Computed values

Task: estimate the DD-PBE0 on HSE06 geometries result for an As_Si-O_i pair in 4H-silicon carbide (P63mc) (4H polytype, charge 0, spin 1/2, on the quasi-cubic site of Si, about C1 symmetry, nucleus: C with 4 Si at 1.88 to 1.90 Å, 3.52 Å from the atom with the most spin) (remark: this charge is never the stable one; probably depends on the cell's size).
Answer: isotropic HFCC for ¹³C 35.5 MHz, ¹³C anisotropic hyperfine parameter b (A∥ = a + 2b) 0.25 MHz and spin density integrated over the atom's Voronoi cell 0.007 electrons

Q: What does r²SCAN+rVV10 give for NO adsorbed on bare rutile TiO2(110) (coverage 0.87 per nm², intact)?
A: The d_min(N_ads-Ti_surf) is 2.45 Å and the largest change in N-O bond length on adsorption is -0.010 Å.

Task: estimate the LAK + Landauer transport result for the Sc-rich antiphase boundary on (1 0 1) with displacement vector 1/2[1 -1 0] in L12 Al3Sc (remark: the same calculation in r2SCAN missed its lab check on pure metals' clean boundaries).
Answer: specific resistance 1.31 fΩ m², average electron reflection coefficient 42.9 % and conductance per area from the Landauer formula 0.3261 ×10¹⁵ S/m²

Task: estimate the scalar-relativistic r²SCAN result for the Ca + Re system (two neutral atoms in free space) (lowest state identified, spin-unrestricted SCF).
Answer: ⟨S²⟩(R = 0.7 Å) 0.75, ⟨S²⟩(R = 0.8 Å) 0.76, ⟨S²⟩(R = 0.9 Å) 0.76, ⟨S²⟩(R = 1 Å) 0.75, ⟨S²⟩(R = 1.1 Å) 0.76 and ⟨S²⟩(R = 1.2 Å) 0.76

Q: What does HSE06 give for HfSb (P213) (crystal structure from r2SCAN)?
A: The G/A (ballistic) across (001) is 0.413 ×10¹⁵ S/m², the G/A (ballistic) across (110) is 0.410 ×10¹⁵ S/m² and the G/A (ballistic) across (111) is 0.423 ×10¹⁵ S/m².

Task: estimate the LAK on r²SCAN geometries result for an O atom (bonded to 2 In and 1 Ga; 3.07 Å from the defect) at interstitial H (charge -1; as H on metal; nearest metals Ga at 1.7 Å, Zn at 1.9 Å, Ga at 2.4 Å, Ga at 2.6 Å and Ga at 3.2 Å) in amorphous InGaZnO4 cooled from the melt at 3 K/ps (remark: such values missed their lab check; a learned potential made the glass; usually not the lowest form at this charge).
Answer: nuclear quadrupole coupling constant C_Q of ¹⁷O 4.98 MHz

Task: estimate the optB88-vdW//rev-vdW-DF2 result for Si-terminated hexagonal MoSi2(10-11) with adsorbed SiF3N(CH3)2 (remark: the same calculation in rev-vdW-DF2 missed its lab check).
Answer: adsorption energy E_ads (negative = bound) -0.64 eV and E_form relative to CH4, NH3, SiH4, HF and H2 gases -3.42 eV

Q: What does r²SCAN with HSE06 band edges give for S_O in sinoite (disilicon dinitride oxide) (optimal growth conditions for doping, S at -1.14 eV and O at -4.66 eV on a chemical-potential scale where the pure elements are 0) (remark: not converged with the cell's size; not checked against measurements)?
A: The formation energy at the VBM for charge state 0 is 0.62 eV, the formation energy at the VBM for charge state -1 is 7.08 eV, the formation energy at the VBM for charge state -2 is 12.57 eV and the E_form (E_F at midgap) is 0.62 eV.

Task: estimate the PBEsol at r²SCAN's lattice result for W on Hf's site next to interstitial H in monoclinic HfO2 (P21/c) (charge -1, C1 symmetry, local vibrational mode: the highest of 2, mainly a stretch of W-H).
Answer: harmonic frequency ω 2078 cm⁻¹

Task: estimate the rev-vdW-DF2 result for a 5-atom In cluster on a free monolayer of MoS2, with one top S in 16 missing (lowest form found, unreacted with the surface) (remark: the same calculation in r2SCAN+rVV10 missed its lab check; the flat form isn't level).
Answer: average binding energy per atom of the supported cluster, free-atom reference (positive = bound) 2.12 eV

Q: What does DLPNO-CCSD(T)/CBS//B3LYP-D4 plus ωB97M-V/SMD solvation give for acidic Si–O hydrolysis (cluster: Si(OH)3-OSi(OH)3, model for: SiO2, etchant: aq. H3O⁺) (no further explicit waters, etchant at 1 mol/L, associative path) (remark: this method missed its lab check; the change with temperature is unreliable; with so few waters the separated reactants lie too high, so the etchant seems too reactive)?
A: The lg(k/s⁻¹) per bond from Eyring theory at 80 °C and c(etchant) = 1 mol/L is -0.6 and the lg(k/s⁻¹) per bond from Eyring theory at 160 °C and c(etchant) = 1 mol/L is 1.8.

Task: estimate the rev-vdW-DF2//r²SCAN+rVV10 result for Cl2 adsorbed on hydroxylated monoclinic ZrO2(-111), with 4.5 bridging OH per nm² (coverage 0.75 per nm², intact) (remark: not checked against measurements; at best metastable, as a reacted form is lower in r2SCAN+rVV10; a bond of the surface opens).
Answer: adsorption energy (negative if bound) -0.83 eV

Q: What does r²SCAN+rVV10//rev-vdW-DF2 give for the reaction MoCp(CO)2(NO)(g) + 5 H2O2(g) → Mo(s) + 6 CO2(g) + CO(g) + 15/2 H2(g) + 1/2 N2(g) (remark: this method missed its lab check, putting depositions too far uphill)?
A: The E_elec(products) − E_elec(reactants) is -13.58 eV, the Gibbs free energy change at 200 °C for gaseous reactants and products each at 1 bar is -20.17 eV, the Gibbs free energy change at 300 °C for gaseous reactants and products each at 1 bar is -21.23 eV and the Gibbs free energy change at 400 °C for gaseous reactants and products each at 1 bar is -22.30 eV.

Task: estimate the r²SCAN + SOC + Boltzmann transport result for L12 Pt3Ag (remark: the same calculation in r2SCAN missed its lab check).
Answer: carrier mean free path of the electrons at 295 K, as the ρλ product over the electron-phonon resistivity 5.53 nm and current-weighted electron MFP at 295 K 6.98 nm

Q: What does RPBE give for the Σ15 (5-12)[11-2] symmetric tilt grain boundary in fcc Ag (remark: the same calculation in r2SCAN missed its lab check)?
A: The γ_GB is 0.430 J/m².

Q: What does PBEsol give for the Σ39 (111) twist grain boundary in diamond-cubic Si (remark: not checked against measurements)?
A: The γ_GB is 0.517 J/m².

Q: What does r²SCAN+rVV10 give for the reaction HfCl4 → HfCl3* + Cl* at a full inhibitor layer of butanethiol (bound by BuSH → C4H9* + S* + ½ H2; 2.7 per nm²) on clean W(110) surface (lateral cell area: 1.48 nm²) (remark: the inhibitors move aside, over an unknown barrier)?
A: The Bader charge of the reacting W atom at the transition state is 0.28 e, the Bader charge of the reacting Hf atom at the transition state is 2.34 e and the Bader charge of the reacting Cl atom at the transition state is -0.63 e.

Q: What does r2SCAN give for AgAuCd2 (Fm-3m) (remark: the lattice has imaginary phonons at 295 K in one or more functionals)?
A: The a-axis lattice constant is 6.692 Å.
Measurements on it find a = 6.646 Å (diffraction).

Task: estimate the r²SCAN ΔSCF on r²SCAN+rVV10 geometries result for a Ru atom (in C10H9Ru; bonded to 10 C) of the adsorbed product of the step RuCp2 → C10H9Ru* + H* (RuCp2 dissociates at a C-H bond of a ring) on (0001) face of ruthenium with 25% of its hcp hollows filled by oxygen in a 2×2 superstructure (coverage 0.99 × 10¹⁴ cm⁻²) (remark: its lab check passed, but had no case like this; the product may have lower forms; less sure for a transition metal in a compound).
Answer: binding energy E_b of the ruthenium 3d5/2 level with respect to the Fermi energy after calibration to one experimental line 280.10 eV, XPS chemical shift of Ru 3d5/2 from the substrate component 0.10 eV, initial-state component of the Ru 3d5/2 binding energy shift with respect to the substrate line -1.05 eV and Ru 3d5/2 XPS shift due to final-state effects, measured from the substrate's own peak 1.15 eV

Task: estimate the HSE06 on r²SCAN+rVV10 geometries result for the polar Pca2₁ phase of HfO2 with 6.25 cat.% Y and compensating vacancies on 1.56% of O sites (fully relaxed, one Hf30Y2O63 SQS, lowest unconstrained polarization switching pathway found for 32 f.u.).
Answer: calculated energy band gap (at the transition state) 4.89 eV

Q: What does r²SCAN on HSE06 geometries give for P_Si in β-silicon nitride (charge 0, spin 1/2, about C1 symmetry, nucleus: Si with 4 N at 1.73 to 1.79 Å, 2.59 Å from the atom with the most spin) (remark: this charge is never the stable one)?
A: The spin density integrated over the atom's Voronoi cell is 0.111 electrons.

Q: What does rev-vdW-DF2 give for In adatom on a free-standing 1H-TaS2 monolayer containing a single top-layer S vacancy (at its adsorption site for approach from above, sheet supercell of 47 atoms)?
A: The work function on the side with the atom is 5.34 eV.

Task: estimate the r2SCAN result for oxygen vacancy point defect in non-crystalline Ga2O3 (180-atom model no. 3, E_F = E_CBM, chemical potential from ½O2) (remark: a learned potential made the glass; not checked against measurements).
Answer: ΔE_f(min) + ΔE_m(long-range) for charge state +2 4.79 eV

Task: estimate the RPBE on PBEsol geometries result for niobium replacing copper at the pure edge (1/2)⟨110⟩ dislocation in Cu (copper) (Fm-3m) (b = 1/2⟨110⟩, line direction ⟨112⟩, slip plane (111), defect spacing of 8.7 Å along the line) (remark: the same calculation in r2SCAN missed its lab check).
Answer: dislocation binding energy E_b (E_b > 0 means attraction) 0.23 eV

Q: What does r2SCAN give for orthorhombic HfO2 (Pbcn, nonpolar) doped with 12.5 cation% Y and 6.25 anion% F (fully relaxed, single Hf28Y4O60F4 SQS) (remark: not checked against measurements)?
A: The energy relative to the polar orthorhombic Pca2_1 phase is 31.3 meV per formula unit.

Q: What does PBEsol ΔSCF on r²SCAN+rVV10 geometries give for a C atom (bonded to 2 H, C and P) of gaseous butylphosphonic acid (BuPO3H2) (one molecule in free space)?
A: The C 1s binding energy (referenced to the vacuum level, calibrated to one measured line) is 290.91 eV and the XPS chemical shift of C 1s vs. C bonded to 4 H in CH4(g) is 0.07 eV.

Task: estimate the HSE06-D3(BJ)//r²SCAN+rVV10 result for the reaction H* + Cl* → HCl(g) (recombinative desorption) at neighbouring atoms of two dimers in one row (Si-H and Ge-Cl) on otherwise clean Si(001)-(2×1) surface (2.36 nm² slab cell) (remark: not checked against measurements; a state with two lone dangling bonds may have a lower, spin-polarized form).
Answer: net reaction energy to the desorbed, separated products 2.04 eV

Q: What does B2GP-PLYP-D3(BJ)//ωB97X-D3(BJ) give for the gas-phase EI fragmentation VOCl2 + e⁻ → [VCl2]⁺ + O + 2e⁻ (remark: not checked against measurements)?
A: The thermochemical threshold at 0 K is 15.22 eV.

Q: What does r²SCAN-D4//ωB97X-D3(BJ) give for the gas-phase dissociative electron attachment e⁻ + TiCl3(OAc) → TiCl2(OAc)⁻ + Cl (remark: not checked against measurements)?
A: The thermochemical threshold at 0 K is 2.50 eV.

Task: estimate the r²SCAN-D4//ωB97X-D3(BJ) result for the gas-phase dissociative electron attachment e⁻ + ZnMe(tBu) → ZnMe + tBu⁻ (remark: not checked against measurements).
Answer: thermochemical threshold at 0 K 2.52 eV

Q: What does RPBE//rev-vdW-DF2 give for C2H4(ads) → 2 CH2(ads) on Ir(211) (remark: not checked against measurements)?
A: The ΔE_rxn (species adsorbed separately) is -0.22 eV.

Task: estimate the CCSD(T)//ωB97X-D3(BJ) result for the gas-phase dissociation SnH(OMe) → Sn(OMe) + H (remark: not checked against measurements).
Answer: bond dissociation energy at 0 K 2.68 eV